Computed values

At the MACE-MPA-0 (machine-learned potential) level, GaAlAsSb (space group Pmm2) (-2.4% biaxial strain in the (001) plane) shows an E_strained − E_unstrained of 7.103 meV atom⁻¹ and a mean in-plane normal stress in the tension-positive convention of -1.809 GPa.
According to DFT-LDA, cristobalite-type PNO (space group I2₁2₁2₁) has a calculated energy band gap of 5.04 eV.
At the TM level, AuTa (space group Cmcm) shows a calculated energy band gap of 0.00 eV.
According to vdW-DF-cx, NbNi2 (space group Immm) (+1.2% biaxial strain in the (001) plane) has a mean atomic volume of 12.8 A^3/atom.
According to r2SCAN+D3(BJ)-ATM, Mo₂ZrO₈ (space group Pmn2₁) (+2% [010] uniaxial strain) has a lowest optical-branch frequency at the BZ center (negative for an imaginary mode) of 30.59 cm⁻¹, a one-third of the trace of the high-frequency dielectric tensor of 3.447 and an isotropically averaged refractive index n(λ → ∞) of 1.857.
According to HSEsol, Ca₃N₂ (space group C2/m) has a mean atomic volume of 16.7 A^3/atom.
According to BLYP, Al₂Ca₃O₆ (space group I4/mmm) (external pressure of 6 GPa) has a mean atomic volume of 11.6 A^3/atom. As measured, Al2Ca3O6 (Pm-3m) at ambient pressure has a volume of 13.43 Å³/atom (diffraction).
According to HSE06+D3, H₄GeNCl₃ (space group R3) has a mean atomic volume of 18.3 A^3/atom.
According to HSE06 hybrid DFT, SnBe₂SiAs₄ (space group I4̄) (-1.6% isotropic strain within the (110) plane) has a lattice parameter c of 10.78 Å, a crystallographic density Dx of 4.832 g/cm³, a nearest-neighbor distance averaged over all atoms of 2.288 Å, a d_min(Si–first shell) of 2.357 Å, a first-shell Si bond distance (max.) of 2.372 Å and a lattice strain Δd/d0 of the (110) planes of 0.787 %.
According to MACE-MPA-0 (machine-learned potential), AlRuTi₂ (space group Immm) (remark: without LO-TO splitting) has a highest-frequency Γ mode without LO–TO splitting of 253 cm⁻¹.
According to HSE06 hybrid DFT, CaSrRbO₆I (space group R3) has a calculated energy band gap of 4.63 eV.
At the vdW-DF-cx level, AlNiRuTi (space group P4mm) shows an E_f of -0.67 eV per atom.
At the r2SCAN meta-GGA level, CoNbSi (space group P6̄2m) shows a crystallographic density Dx of 7.510 g/cm³, a nearest-neighbor distance averaged over all atoms of 2.435 Å, a unit cell dimension a of 6.155 Å, a lattice parameter c of 3.638 Å and a mean distance between the niobium site and the 15 closest atoms of 2.853 Å.
According to r2SCAN+SOC, Al₃PtTa₂ (space group R3̄m) has a mean atomic volume of 15.4 A^3/atom.
At the vdW-DF-cx level, IrPt (space group Pmmn) shows a DOS within ~0.2 eV of EF of 1.142 states/eV per atom and a mean carrier speed at the Fermi energy of 3.997 10⁵ m/s.
According to GGA-PBEsol, CuNaC₂ (space group P4/mmm) (-2% isotropic strain within the (110) plane) (remark: doubtful) has a one-third of the trace of the high-frequency dielectric tensor of 5.139 and an isotropically averaged refractive index n(λ → ∞) of 2.267.
According to AM05, MnSr₂O₃ (space group Immm) (+1% [010] uniaxial strain) has a DOS within ~0.2 eV of EF of 0.176 states/eV per atom, a spin polarisation near the Fermi level of -31.54 % and a largest on-site spin moment of 3.273 μB.
According to MACE-MPA-0+D3(BJ) (machine-learned potential), Ga₃BP₄ (space group P4̄m2) (remark: without LO-TO splitting) has a highest-frequency Γ mode without LO–TO splitting of 514 cm⁻¹.
According to r2SCAN meta-GGA, NiRu₃Si₂ (space group P4̄m2) has a calculated energy band gap of 0.00 eV.
At the HSE06 hybrid DFT level, In₃AlV₂Hf (space group Fmm2) shows a DOS within ~0.4 eV of EF of 0.390 states/eV per atom, an arithmetic mean of the Voigt and Reuss shear moduli of 56.69 GPa, an E_VRH of 147.1 GPa, a highest Gamma-point phonon wavenumber of the calculated cell of 334.9 cm⁻¹, an energy relative to the composition-weighted average of HfV₂In₄ and HfV₂Al₄ in their I4/mmm forms of 21.27 meV atom⁻¹ and a Poisson's ratio (Hill) of 0.297.
At the r2SCAN meta-GGA level, Pb5Mg2S5Se2 (space group R3m) shows an E_f of -0.89 eV per atom.
At the r2SCAN0 level, stannite-type SnHgCu₂Te₄ shows a mean atomic volume of 29.9 A^3/atom.
According to PET-OMAD-S (machine-learned potential), AgMgSr₂ (space group P4mm) has an elastic stiffness constant C44 of 12.81 GPa, a Poisson's ratio (Hill) of 0.250, a polycrystalline P-wave velocity of 3.201 km s⁻¹, an aggregate shear-wave velocity VS of 1.847 km s⁻¹ and a Debye temperature (elastic) of 191.7 K.
At the HSE06 hybrid DFT level, HgZn₆Se₃Te₄ (space group R3m) shows an E_f of -0.63 eV per atom.